First-principles data

cubic cesium hexafluoroaluminate, +2% uniaxial strain along [111] | DFT-PBEsol | low-frequency dielectric constant: 12
zinc-blende aluminum nitride, +2% biaxial strain in the (111) plane, other dimensions held | PW91 | low-frequency dielectric constant: 9; vs expt.: AlN (F-43m): static permittivity 8.07 (film, from the ellipsometric dielectric function)
2H-zinc sulphide | r2SCAN+D3(BJ)-ATM | low-frequency dielectric constant: 8; vs expt.: ZnS (phase not stated): static permittivity 8.37 (single crystal, eps11 component)
SiO2 [P41212], at 4 GPa | DFT-PBEsol | low-frequency dielectric constant: 5; vs expt.: SiO2 (cristobalite, P41212) at ambient pressure: static permittivity 3.81 (ceramic, microwave frequency)
Mg3S2Se [P-3m1, No. 164], +2% biaxial strain in the (11-20) plane | DFT (LDA) | low-frequency dielectric constant: 17
rock-salt rubidium hydride [Fm-3m, No. 225] | DFT-PBEsol | low-frequency dielectric constant: 8
AgAlTe2 [I-42d] | DFT (LDA) (remark: doubtful) | low-frequency dielectric constant: 11
Cs2SnF6 [Fm-3m] | r2SCAN+D3(BJ)-ATM | low-frequency dielectric constant: 5
ferroelectric lithium tantalate | DFT-PBE | low-frequency dielectric constant: 43; vs expt.: static permittivity 42 (single crystal, for X112°-Y SAW cut)
InAl2P3 [P3m1, No. 156] | DFT-r2SCAN | low-frequency dielectric constant: 10
LaScO3 [P3m1] | DFT-PBE | low-frequency dielectric constant: 26; vs expt.: LaScO3 (Pnma): static permittivity 30 (298 K)
rutile hafnia | DFT-PBEsol | low-frequency dielectric constant: 26; vs expt.: HfO2 (phase not stated): static permittivity 25 (298 K)
PbBiO2Cl [Cmcm, No. 63], -3% biaxial strain in the (100) plane, other dimensions held | DFT-PBEsol | low-frequency dielectric constant: 22
GaAl3N4 [Pm, No. 6], -1% biaxial strain in the (010) plane | DFT-r2SCAN | low-frequency dielectric constant: 8
TiSiC2 [P3m1, No. 156] | DFT-PBE (remark: doubtful) | low-frequency dielectric constant: 22
anti-CdCl2-type caesium oxide, -3.6% biaxial strain in the (0001) plane, other dimensions held | DFT-PBEsol (remark: doubtful) | low-frequency dielectric constant: 11